Calculated properties

formula & symmetry & system & observed & theory & remark & result \\
\hline
Ga6PAs2Sb3 & Cm & neutral Sb_i center, 36-atom cell, μi = μi(pure element) & - & GAM & doubtful: it includes the strain energy of another functional's geometry & defect formation enthalpy ΔHf 4.01 eV \\
AgPt2Mo & P4/mmm & neutral V_Ag center, 32-atom cell, μi = μi(pure element) & - & r2SCAN+SOC & doubtful: it includes the strain energy of another functional's geometry & defect formation enthalpy ΔHf 1.11 eV \\
Zn2AuAg3Mg2Sr2 & C2 & - & - & PET-MAD-S 1.6 (machine-learned potential) & - & G_VRH 16.45 GPa; VRH Young's modulus 44.31 GPa; highest Γ-point phonon frequency of the simulation cell 218.4 cm⁻¹; alloy formation enthalpy from the Imm2 parent compounds SrMgAg2Zn and SrMgAu2Zn -14.33 meV per atom; polycrystalline Poisson's ratio ν (Hill average) 0.347; polycrystalline longitudinal sound velocity 3.312 km/s \\
AlPd7Ge2 & I4/mmm & neutral V_Pd center (11-fold site), 30-atom cell, μi = μi(pure element) & - & OFR2 & doubtful: it includes the strain energy of another functional's geometry & defect formation enthalpy ΔHf 1.44 eV \\
chalcopyrite magnesium silicon diphosphide & - & Ta_Mg center, 1 in every 10 substituted & undoped MgSiP2 (chalcopyrite, I-42d): band gap = 2.34 eV (UV-vis-NIR transmittance) & HSE06 & - & calculated largest energy gap near the Fermi level 1.175 eV; calculated gap between the highest occupied and lowest unoccupied levels 0.222 eV; total magnetization of the cell 1 μB; largest on-site spin moment 0.532 μB \\
ZnCd3Se4 & Pm & neutral V_Se center (site 1 of 4), supercell of 32 atoms & - & evGW@r2SCAN & - & calculated largest energy gap near the Fermi level 2.564 eV; calculated gap between the highest occupied and lowest unoccupied levels 2.564 eV \\
PdFe5Pt & Cm & - & - & EAM (force field) & - & compression modulus 207 GPa \\
Rb4SSe & P4/mmm & - & - & MS0 & doubtful: it includes the strain energy of another functional's geometry & formation enthalpy -1.17 eV per atom \\
Co3Nb2Ge & P63/mmc & - & - & r²SCAN & - & lattice parameter a 4.855 Å; lattice parameter c 7.596 Å; crystallographic density Dx 9.324 g cm⁻³; average nearest-neighbour interatomic distance 2.484 Å; shortest nearest-neighbor distance 2.351 Å \\
magnesium diiodide & R-3m & 2D sheet, 2L & - & HSE06+D3 & - & electron effective mass 0.38 m_e \\
GaAuNi2(100) surface & Pmma & d_slab = 8.9 Å & - & TM & doubtful: it includes the strain energy of another functional's geometry & E_surf 2.10 J m-2 \\
NbTa5Ti2 & I4/mmm & neutral Nb_Ti center, supercell of 32 atoms & - & HSE12s & - & D(E) averaged from about 0.4 eV below to about 0.4 eV above EF 1.235 states/eV per atom \\
Sr6PtBi2 & P-62m & neutral Sr vacancy (11-fold site), 27-atom cell, from the pure elements & - & HSE06 & doubtful: it includes the strain energy of another functional's geometry & defect formation enthalpy ΔHf 1.03 eV \\
NiCu3Te4 & P-43m & - & - & TM & - & formation enthalpy 0.01 eV per atom \\
GaAg8 & I4/mmm & neutral H_i center, 27-atom supercell, Ga-rich conditions & - & PBEsol & - & defect formation enthalpy ΔHf 0.53 eV \\
In2Pd4Ca & - & film with its surfaces parallel to the (100) planes, slab thickness of about 8 Å, indexed in the ordered cell, In atoms nearest the surface replaced with Tl & - & EV93 & - & calculated band gap 0.00 eV \\
SrBaSbI & R3m & - & - & r²SCAN & - & mean atomic volume 43.3 A^3/atom \\
KCu2BiCl6 & R-3 & neutral Bi vacancy, 40-atom cell & - & r2SCAN+D4 & - & total magnetization of the cell 3 μB; largest on-site spin moment 0.348 μB \\
Ti4Fe & I4/m & (100) surface, 7.1 Å film & - & vdW-DF-cx & - & calculated band gap 0.00 eV \\
CaMgSe2 & Amm2 & - & - & PET-MAD-S 1.6 (machine-learned potential) & - & G_VRH 11.39 GPa; VRH Young's modulus 31.50 GPa; highest Γ-point phonon frequency of the simulation cell 303.1 cm⁻¹; polycrystalline Poisson's ratio ν (Hill average) 0.383; polycrystalline longitudinal sound velocity 4.284 km/s; polycrystalline transverse sound velocity 1.865 km/s \\
Nb5Ta4(100) surface & I4/mmm & d_slab = 19.7 Å & - & PBEsol & - & D(E) averaged from about 0.2 eV below to about 0.2 eV above EF 1.070 states/eV per atom \\
Ba2CN2I2 & C2/m & - & - & r²SCAN & - & formation enthalpy -1.52 eV per atom \\
zinc orthosilicate & I-42m & - & Zn2SiO4 (willemite, R-3): band gap = 5.4 eV & PBEsol & - & calculated band gap 2.59 eV \\
VMg5O6 & C2/m & - & - & MACE-MPA-0 (machine-learned potential) & - & compression modulus 146 GPa \\